Calculated properties

DD-r2SCANH gives C4H6N2Se2Ge [Pmmn] a calculated band gap of 5.96 eV.
DFT-LDA gives lead metastannate [Fd-3m] a volume of 14.6 Å³ per atom. Experimentally, it has a volume of 15.39 Å³/atom (diffraction).